{"compound": "HgTe", "space_group": "P4/mcc, #124", "measured": "HgTe (zincblende, F-43m): band gap 0.0 eV (298 K, zero-gap, direct)", "method": "hybrid DFT (HSE06)", "calculated electronic band gap [eV]": 1.23}
{"compound": "ordered Ba0.5Sr0.5HfTe3", "space_group": "Pmc2_1, #26", "method": "hybrid DFT (HSE06)", "calculated electronic band gap [eV]": 0.26}
{"compound": "Cs2PbZnF6", "space_group": "Fm-3m, #225", "method": "HSE06 with spin-orbit coupling", "calculated electronic band gap [eV]": 5.03}
{"compound": "WO2F2", "space_group": "Pmc2_1, #26", "method": "HSE06+D3", "calculated electronic band gap [eV]": 3.95}
{"compound": "HPOF2", "space_group": "Pnma", "method": "r2SCAN+rVV10", "calculated electronic band gap [eV]": 7.42}
{"compound": "VCo2B4", "space_group": "Immm, #71", "method": "DFT (r2SCAN)", "calculated electronic band gap [eV]": 0.00}
{"compound": "RbNaCdTe2", "space_group": "I-4m2", "method": "DD-RSH-CAM with spin-orbit coupling", "calculated electronic band gap [eV]": 2.30}
{"compound": "Cu3ScSe3", "space_group": "P-31m, #162", "method": "hybrid DFT (HSE06)", "calculated electronic band gap [eV]": 1.66}
{"compound": "LiFeI4", "space_group": "P-42c, #112", "method": "hybrid DFT (HSE06)", "calculated electronic band gap [eV]": 2.26}
{"compound": "WSi2N4", "space_group": "P6_3/mmc, #194", "method": "hybrid DFT (HSE06)", "calculated electronic band gap [eV]": 2.62}
{"compound": "AgMnF3", "space_group": "I4/mcm, #140", "method": "hybrid DFT (HSE06)", "calculated electronic band gap [eV]": 2.44}
{"compound": "ordered Ba0.5Ca0.5Al2O4", "space_group": "Imm2, #44", "method": "hybrid DFT (HSE06)", "calculated electronic band gap [eV]": 6.33}
{"compound": "BaZr2O5", "space_group": "C2/m, #12", "method": "hybrid DFT (HSE06)", "calculated electronic band gap [eV]": 4.66}
{"compound": "Ga2Te5", "space_group": "I4/m", "measured": "Ga2Te5 (I4/m): smallest direct gap 1.36 eV (film, optical absorption corrected for scattering)", "method": "DFT (r2SCAN)", "calculated electronic band gap [eV]": 1.30}
{"compound": "LiCaGe2", "space_group": "Pnma, #62", "method": "DFT-PBE", "calculated electronic band gap [eV]": 0.00}
{"compound": "RbKInGa2", "space_group": "I4/mmm, #139", "method": "DFT (r2SCAN)", "calculated electronic band gap [eV]": 0.35}